DFT results

NbRhCu4 (space group F-43m) (at 3 GPa) was studied in HSE06 hybrid DFT, where its mean atomic volume equals 13 Å^3/atom.

Within r2SCAN meta-GGA, hexagonal BaIn5 (space group P6/mmm) is found to have a mean atomic volume of 30 Å^3/atom.

Within HSE06+D3(BJ), trigonal TaWS2Se2 (space group P3m1) is found to have a mean atomic volume of 19 Å^3/atom.

orthorhombic IrAgIn2 (space group Pmmm) was studied in r2SCAN meta-GGA, where its mean atomic volume equals 18 Å^3/atom.

monoclinic bismuth tetratitanate (space group C2/m) (uniaxially strained by -0.5% along [010]) was studied in DFT (PBEsol), where its mean atomic volume equals 12 Å^3/atom. Measurements on unstrained Bi2Ti4O11 (C2/m) find a volume of 12.24 Å³/atom (diffraction).

rhombohedral CdSnAsSb (space group R3m) (uniaxially strained by +4.5% along [0001]) was studied in OFR2, where its mean atomic volume equals 32 Å^3/atom.

orthorhombic Cs3H2F (space group Fmmm) was studied in vdW-DF2, where its mean atomic volume equals 31 Å^3/atom.

Within MEAM (force field), FeSi-type PtAl is found to have a mean atomic volume of 15 Å^3/atom.

Within rSCAN, Rb2PtC2 (space group P-3m1) is found to have a mean atomic volume of 26 Å^3/atom. When it is measured, the volume is 26.08 Å³/atom (diffraction).

trigonal Sn5MgS4Te2 (space group P3m1) was studied in DFT (PBEsol), where its mean atomic volume equals 33 Å^3/atom.

LaNi2Si (space group R-3m) was studied in HSE06 hybrid DFT, where its mean atomic volume equals 17 Å^3/atom. Experimentally, it has a volume of 17.63 Å³/atom (293 K, diffraction).

Within DFT (PBEsol), tetragonal Cu2MnSiSe4 (space group I-42m) is found to have a mean atomic volume of 21 Å^3/atom.

cubic AgYScAl (space group F-43m) was studied in r2SCAN meta-GGA, where its mean atomic volume equals 22 Å^3/atom.

AgZnInSe3 (space group P1) was studied in PET-MAD-S 1.6 (machine-learned potential), where its mean atomic volume equals 26 Å^3/atom.

cubic ordered InAs0.25P0.75 (space group Pm-3m) was studied in HSE06 hybrid DFT, where its mean atomic volume equals 21 Å^3/atom.

tetragonal Sr4GeS5 (space group I4) (at a pressure of 1 GPa) was studied in r²SCAN+rVV10, where its mean atomic volume equals 26 Å^3/atom.

Within DFT (PBEsol), orthorhombic NbNi (space group Pmma) is found to have a mean atomic volume of 14 Å^3/atom.

MgZnO2 (space group P63mc) (at 3 GPa) was studied in PET-MAD-S 1.6 (machine-learned potential), where its mean atomic volume equals 12 Å^3/atom.

tetragonal magnesium boronitride (space group P4/mmm) (-1% isotropic strain within the (001) plane) was studied in PET-MAD-S 1.6 (machine-learned potential), where its mean atomic volume equals 11 Å^3/atom. Experimentally, unstrained Mg3BN3 (P63/mmc) has a volume of 12.46 Å³/atom (diffraction).

orthorhombic TaMoNiPt (space group Pmmm) was studied in DFT-LDA, where its mean atomic volume equals 14 Å^3/atom.

tetragonal Ag2Pt3Zn (space group P4/mmm) was studied in HSE06 hybrid DFT, where its mean atomic volume equals 16 Å^3/atom.

Within r2SCAN meta-GGA, Al2CS (space group P-4m2) is found to have a mean atomic volume of 15 Å^3/atom.

cubic ZrIrCoAl (space group F-43m) (+2.4% isotropic strain within the (001) plane) was studied in HISS, where its mean atomic volume equals 16 Å^3/atom.

Within DFT (PBEsol), antifluorite dicalcium germanide (+1.5% isotropic strain within the (001) plane) is found to have a mean atomic volume of 31 Å^3/atom. As measured, unstrained Ca2Ge (P63mc) has a volume of 31.39 Å³/atom (diffraction).